First-principles data

SrPdAl3 intermetallic (I4mm, no. 107), +1.12% shear strain between [001] and [110]
functional: HISS
remark: without LO-TO splitting
ω_max(Γ): 290 cm^-1

RhPt5 (Cmmm)
functional: PBEsol
remark: without LO-TO splitting
ω_max(Γ): 206 cm^-1

Y2ZrN3 (yttrium zirconium nitride) (P-3m1, no. 164), at 16 GPa
functional: PBEsol
remark: without LO-TO splitting
ω_max(Γ): 558 cm^-1

ZrZnGa2 intermetallic (P4/mmm, no. 123), at 1.5 GPa
functional: HSE06
remark: without LO-TO splitting
ω_max(Γ): 246 cm^-1

K6Au4BrCl (I4/mmm)
functional: BEEF-vdW
remark: without LO-TO splitting
ω_max(Γ): 143 cm^-1

Ti2Pd3Ag intermetallic (P4mm, no. 99)
functional: PBEsol
remark: without LO-TO splitting
ω_max(Γ): 259 cm^-1

SnGe3 (tin germanide) (R-3m, no. 166)
functional: LDA
remark: without LO-TO splitting
ω_max(Γ): 280 cm^-1

BaSbO3 (R-3, no. 148), -1.5% biaxial strain in the (11-20) plane
functional: PBEsol
remark: without LO-TO splitting
ω_max(Γ): 580 cm^-1
observed: unstrained BaSbO3 (breathing-distorted cubic perovskite, Fm-3m): highest zone-centre phonon = 672 cm⁻¹ (powder, Raman scattering)

Mg2PbO4 (magnesium lead oxide) (Fd-3m, no. 227)
functional: HSE06
remark: without LO-TO splitting
ω_max(Γ): 676 cm^-1

InGa5ScN7 (indium gallium scandium nitride) (R3m, no. 160)
functional: r²SCAN
remark: without LO-TO splitting
ω_max(Γ): 730 cm^-1

YAgSSe (Cmm2), +2.25% uniaxial strain along [010]
functional: r²SCAN
remark: without LO-TO splitting
ω_max(Γ): 303 cm^-1

A15 V3Si, -3% uniaxial strain along [110], other dimensions held
functional: PET-MAD-S 1.6 (machine-learned potential)
remark: without LO-TO splitting
ω_max(Γ): 390 cm^-1

MgCdPd3Si (magnesium cadmium palladium silicide) (R3m, no. 160)
functional: HSE06
remark: without LO-TO splitting
ω_max(Γ): 340 cm^-1

YGe3 (yttrium germanide) (Cmcm, no. 63)
functional: rev-vdW-DF2
remark: without LO-TO splitting
ω_max(Γ): 236 cm^-1

Sn3GeSi (R3m, no. 160)
functional: r²SCAN
remark: without LO-TO splitting
ω_max(Γ): 360 cm^-1

ScInS3 (scandium indium sulfide) (Cmc21, no. 36)
functional: HSE06+D3(BJ)
remark: without LO-TO splitting
ω_max(Γ): 389 cm^-1

YAsO2F2 (P-4m2)
functional: SevenNet-0 (machine-learned potential)
remark: without LO-TO splitting
ω_max(Γ): 437 cm^-1

Na2Pd3O4 (sodium palladium oxide) (Immm, no. 71), +1% uniaxial strain along [001]
functional: PBEsol
remark: without LO-TO splitting
ω_max(Γ): 567 cm^-1

CsRbCa2As2 (P4mm)
functional: PBEsol
remark: without LO-TO splitting
ω_max(Γ): 220 cm^-1

TaVTi4Ga2 intermetallic (I4/mmm, no. 139)
functional: SevenNet-l3i5 (machine-learned potential)
remark: doubtful: it relaxed to a cell whose proportions differ from the given one's by over 8%; without LO-TO splitting
ω_max(Γ): 281 cm^-1

Ag5Cu (P4/mmm)
functional: r²SCAN
remark: without LO-TO splitting
ω_max(Γ): 188 cm^-1

NiCu5 (P2/m)
functional: r²SCAN
remark: without LO-TO splitting
ω_max(Γ): 269 cm^-1

TiTa7 (P4/mmm)
functional: EAM (force field)
remark: without LO-TO splitting
ω_max(Γ): 227 cm^-1

Pb4Cu2SeTe5 (P3m1, no. 156)
functional: PET-OMat-S (machine-learned potential)
remark: without LO-TO splitting
ω_max(Γ): 129 cm^-1